Computed values

r2SCAN predicts that Pt3Ti2ZrSi3 [No. 156] (under biaxial strain of +1% in the (0001) plane) has a cell volume per atom of 17.8 Å³/atom.
PBEsol predicts that Ti12CO3N2 [Cmm2] (at 10 GPa) has a cell volume per atom of 11.6 Å³/atom.
vdW-DF2 gives CSe2 [No. 136] (at 3 GPa) a cell volume per atom of 26.3 Å³/atom.
r2SCAN gives NiCdF6 [R-3] a cell volume per atom of 12.2 Å³/atom.
PBEsol predicts that Pr2O3 [No. 164] (under biaxial strain of -2.4% in the (11-20) plane) has a cell volume per atom of 14.1 Å³/atom. As measured, unstrained Pr2O3 (P321) has a volume of 15.40 Å³/atom (diffraction).
PBEsol predicts that TiPd2 [I4/mmm] has a cell volume per atom of 14.9 Å³/atom.
PBEsol gives AlCsS2 [No. 15] (under uniaxial strain of -0.75% in the [010] direction) a cell volume per atom of 29.9 Å³/atom.
PET-OMAD-S (machine-learned potential) predicts that V2Ti3Si4 [P21/c] has a cell volume per atom of 14.1 Å³/atom.
r2SCAN predicts that Zr5C4O [Immm] has a cell volume per atom of 12.9 Å³/atom.
PBEsol predicts that Sc3C2Ge [P63/mmc] (-0.75% biaxial strain in the (11-20) plane) has a cell volume per atom of 15.0 Å³/atom.
r2SCAN predicts that In2Mn2LaB [No. 123] has a cell volume per atom of 19.4 Å³/atom.
vdW-DF-cx gives HfOI2 [R3m] (at 0.5 GPa) a cell volume per atom of 23.3 Å³/atom.